## CuSn4 [P3121]
rev-vdW-DF2 results
remark: doubtful: it includes the strain energy of another functional's geometry
E_f: 0.02 eV/atom

## BaTeH6 [C2]
WC results
E_f: 0.07 eV/atom

## LaCoGe3 [I4mm]
r²SCAN results
volume: 18.5 Å3/atom
measured: volume = 18.67 Å³/atom (diffraction)

## V2GaC [P63/mmc], +1% uniaxial strain along [1-100], other dimensions held
HSE06 results
D(E) averaged from about 0.2 eV below to about 0.2 eV above EF: 0.434 states/eV per atom

## BaPd2Sb2 [I4/mmm], +1.2% uniaxial strain along [100]
PBEsol results
D(E) averaged from about 0.2 eV below to about 0.2 eV above EF: 0.410 states/eV per atom
E(ε) − E(0): 1.080 meV atom⁻¹
uniaxial stress (tension positive): 1.191 GPa

## KLuO2 [P63/mmc], pressure: 5 GPa
HSE06 results
lattice parameter a: 3.344 Å
unit-cell parameter c: 12.17 Å
ρ_calc: 6.933 g/cm³
mean nearest-neighbour distance: 2.360 Å
minimum distance from K to its nearest neighbors: 2.709 Å
maximum distance from K to its first-shell neighbors: 2.709 Å

## ZnGa3AsTe4 [P1]
PBEsol results
average electron effective mass: 0.08 m_e

## H4GeNBr3 [R3]
rev-vdW-DF2 results
remark: doubtful: it relaxed to a cell whose proportions differ from the given one's by over 8%
extinction coefficient k at 193 nm: 0.849

## Fr2NiF6 [Fm-3m]
PBEsol results
second-order elastic constant C44: 6.78 GPa
polycrystalline Poisson's ratio ν (Hill average): 0.341
vL (polycrystal): 2.236 km/s
polycrystalline transverse sound velocity: 1.099 km/s
Debye temperature ΘD from the average sound velocity: 134.7 K

## Be2Cd2Se3Te [C2]
PBEsol results
hole effective mass (harmonic mean over directions): 0.264 m_e
G_VRH: 27.27 GPa
Young's modulus (Voigt–Reuss–Hill average): 71.05 GPa
polycrystalline Poisson's ratio ν (Hill average): 0.303
vL (polycrystal): 4.201 km/s

## Cu2ZnGeS3Te [Cm], ordered P1 structure with 50% unlike-atom pairs
r²SCAN results
volume: 20.5 Å3/atom

## AuPd2NiSn2 [P3m1]
HSE06 results
D(E) averaged from about 0.2 eV below to about 0.2 eV above EF: 0.243 states/eV per atom
G_VRH: 27.12 GPa
Young's modulus (Voigt–Reuss–Hill average): 76.60 GPa
second-order elastic constant C11: 204.8 GPa
second-order elastic constant C12: 144.3 GPa
second-order elastic constant C13: 99.26 GPa

## ZnN6 [C2], +2.4% biaxial strain parallel to (010)
HSE06 results
maximum distance from N to its first-shell neighbors: 1.222 Å
strain component in the direction normal to (010): -1.953 %

## V2CrIr9 [P4/mmm]
MACE-MPA-0 (machine-learned potential) results
E_f: -0.39 eV/atom

## Pb2H7NS [Cc]
r2SCAN+rVV10 results
mean Pb-site bond distance (CN = 2): 1.951 Å

## Ag2HgSnS2Se2 [P1], ordered P1 structure with 67% unlike-atom pairs
PBEsol results
E − E(C2 ordering): 22.33 meV atom⁻¹

## CIAs [Pmmn]
rev-vdW-DF2 results
hole effective mass (harmonic mean over directions): 1.288 m_e

## YFeB [P4/nmm], ε_biax = +3% in the (001) plane, all other strains zero
MACE-MPA-0 (machine-learned potential) results
E(ε) − E(0): 14.72 meV atom⁻¹
mean in-plane stress σ∥ (positive = tensile): 4.780 GPa

## iron disilicide [Cmce], ε_biax = -3% in the (010) plane, all other strains zero
HSE06 results
remark: doubtful: two programs disagree under PBEsol
average electron effective mass: 1.92 m_e

## Au4MnTe4 [I-42m]
r²SCAN results
E_f: -0.12 eV/atom

## SnTiSe4 [P-42c], pressure: 1.5 GPa
PET-OMat-S (machine-learned potential) results
volume: 28.6 Å3/atom

## AgHgSI [Pmma], +0.8% biaxial strain parallel to (001)
SCAN results
volume: 29.6 Å3/atom
measured: unstrained AgHgSI (Pmma): volume = 29.06 Å³/atom (diffraction)

## Zr4In2AlGa [Cmmm], -2% biaxial strain parallel to (001)
HSE06 results
remark: doubtful: the average over energy may be far from the value at the Fermi level itself, and can even change the other way
D(E) averaged from about 0.4 eV below to about 0.4 eV above EF: 0.514 states/eV per atom

## Al2Ga3P4As [R3m]
PET-OMAD-S (machine-learned potential) results
G_VRH: 42.58 GPa
Young's modulus (Voigt–Reuss–Hill average): 107.8 GPa
second-order elastic constant C11: 141.8 GPa
second-order elastic constant C12: 48.42 GPa
second-order elastic constant C13: 39.47 GPa
second-order elastic constant C33: 151.8 GPa